| Crystal | Symmetry | System | experimental value | Method | Remark | Result |
|---|---|---|---|---|---|---|
| GaBP2 | P-4m2 | under uniaxial strain of -1.6% in the [100] direction | - | GW (G₀W₀@HSE06) | - | calculated smallest direct gap 1.581 eV |
| vanadium cobalt telluride (VCo3Te4) | P-43m | - | - | rSCAN | - | calculated VBM–CBM gap 0.00 eV |
| HfRuIrAl | F-43m | - | - | DFT (LDA) | - | formation energy from the elements -0.98 eV/atom |
| ordered PtS0.5Se0.5 | P-4m2 | under uniaxial strain of -2% in the [110] direction | - | PET-OMAD-S (machine-learned potential) | - | cell volume per atom 19.7 Å3/atom |
| Mg2ZnAs2 | P3m1 | - | - | DFT-r2SCAN | - | formation energy from the elements -0.61 eV/atom |
| Ca2HFCl2 | P-4m2 | - | - | DFT-PBEsol | - | lowest optical phonon frequency at Γ (imaginary shown as negative) 142.3 cm-1; ⟨ε_∞⟩ 3.543; directionally averaged long-wavelength refractive index 1.882; refractive index difference n_e − n_o 0.007 |
| Pb3ZnSeTe3 | Cm | - | - | MACE-MPA-0 (machine-learned potential) | - | arithmetic mean of the Voigt and Reuss shear moduli 9.34 GPa; VRH Young's modulus 23.67 GPa; ν (Hill average) 0.267; polycrystalline longitudinal sound velocity 2.064 km/s; S-wave velocity of the polycrystalline material 1.164 km/s; Debye temperature from elastic constants 118.3 K |
| Sc-Zr-Ga compound ScZr2Ga6 | P6/mmm | - | - | DFT-r2SCAN | - | cell volume per atom 17.8 Å3/atom |
| Cu2CdSiSeTe3 | Cm | - | - | DFT-HSE06 | - | lattice parameter along the a axis 8.548 Å; lattice parameter b 8.605 Å; c-axis length 7.183 Å; density 5.646 g/cc; mean nearest-neighbour (NN) spacing 2.482 Å; ∠(a, c) of the conventional cell 125.7 degrees |
| Zr-Au-Al compound Zr2AuAl2 | P4/mbm | - | - | DFT-HSE06 | - | near-Fermi-level density of states (DOS, window half-width ≈ 0.2 eV) 0.229 states/eV per atom |
| Sr6SeTe3S2 | C2 | on the lattice of Ca6SeTe3S2 | - | DFT-PBEsol | - | mean nearest-neighbour (NN) spacing 2.928 Å; average of the 6 shortest interatomic distances from the Sr site 3.011 Å |
| HfZrCSe | P63mc | - | - | DFT-PBEsol | - | lowest optical phonon frequency at Γ (imaginary shown as negative) 82.24 cm-1 |
| α-GeSe | Pnma | - | smallest direct gap 1.15 eV (single crystal, room-temperature absorption) | DFT (LDA) | - | calculated smallest direct gap 0.777 eV |
| rubidium erbium telluride (RbErTe2) | R-3m | - | - | DFT-HSE06 | - | cell volume per atom 37.2 Å3/atom |
| ordered IrPTe0.75S0.25 | R3 | (0001) in-plane biaxial strain of -1.5% | - | HISS | - | calculated smallest direct gap 2.697 eV; energy relative to the unstrained structure 8.455 meV atom⁻¹; direction-averaged in-plane stress σ_ip (positive for tension) -5.345 GPa |
| BaTiF6 | R-3m | +2.4% uniaxial strain along [11-20] | - | B3PW91 | - | calculated smallest direct gap 6.974 eV |
| D022 HfAl3 | - | - | - | r²SCAN+rVV10 | - | cell volume per atom 16.9 Å3/atom |
| Zn-Cu compound Zn4Cu | I4/mmm | - | - | DFT-PBEsol | - | K_0 103 GPa |
| Sc-Hf-Ir compound Sc2HfIr2 | P-3m1 | - | - | DFT-HSE06 | - | near-Fermi-level density of states (DOS, window half-width ≈ 0.2 eV) 0.493 states/eV per atom; arithmetic mean of the Voigt and Reuss shear moduli 56.00 GPa; VRH Young's modulus 148.7 GPa; elastic stiffness constant C11 226.5 GPa; elastic stiffness constant C12 111.9 GPa; elastic stiffness constant C13 113.5 GPa |
| calcium silver sulfide (CaAg2S2) | P-3m1 | - | - | DFT-HSE06 | - | calculated smallest direct gap 1.892 eV |
| PdNi2Ge4 | R-3m | - | - | MACE-MPA-0 (machine-learned potential) | - | cell volume per atom 15.7 Å3/atom |
| Pb4CdSTe4 | R-3m | - | - | SG4 | - | calculated VBM–CBM gap 0.38 eV |
| lithium nitride (LiN3) | R-3m | - | - | PET-OMat-S (machine-learned potential) | doubtful: the cell is unstable against strain in DFT | arithmetic mean of the Voigt and Reuss shear moduli 15.61 GPa; VRH Young's modulus 40.42 GPa; elastic stiffness constant C11 46.02 GPa; elastic stiffness constant C12 13.76 GPa; elastic stiffness constant C13 15.01 GPa; elastic stiffness constant C33 155.0 GPa |
| ordered Mg0.5Hg0.5Te | Pmn21 | - | - | DFT-r2SCAN | - | calculated VBM–CBM gap 0.96 eV |
| AgCuAl4 | R-3m | - | - | PET-MAD-S 1.6 (machine-learned potential) | - | formation energy from the elements -0.10 eV/atom |
| lead magnesium sulfide (Pb4MgS5) | R-3m | pressure: 1 GPa | - | HISS | - | calculated smallest direct gap 1.188 eV |
| CdSc3O | Pm-3m | - | - | DFT-HSE06 | - | lowest optical phonon frequency at Γ (imaginary shown as negative) 146.2 cm-1 |
| Mo | Fddd | - | - | r²SCAN+SOC | - | near-Fermi-level density of states (DOS, window half-width ≈ 0.2 eV) 0.690 states/eV per atom; ⟨v_F⟩ 5.145 10⁵ m/s |
| BAl3N3P | Amm2 | - | - | DFT (LDA) | - | formation energy from the elements -1.19 eV/atom |
| Al3N2P | Imm2 | (001) in-plane biaxial strain of +1.6%, no out-of-plane cell relaxation | - | DFT-PBEsol | - | energy relative to the unstrained structure 6.562 meV atom⁻¹; direction-averaged in-plane stress σ_ip (positive for tension) 4.808 GPa |
| rock salt InN | Fm-3m | under uniaxial strain of -0.5% in the [111] direction | unstrained InN (P63mc): volume 15.39 Å³/atom (diffraction) | PET-OMAD-S (machine-learned potential) | - | cell volume per atom 12.5 Å3/atom |
| barium zinc oxide (BaZnO2) | R-3m | - | - | DFT-PBEsol | - | lattice parameter along the a axis 4.072 Å; c-axis length 18.14 Å; density 4.488 g/cc; mean nearest-neighbour (NN) spacing 1.981 Å; smallest first-neighbour distance of oxygen 1.749 Å; maximum first-shell bond length around oxygen 1.749 Å |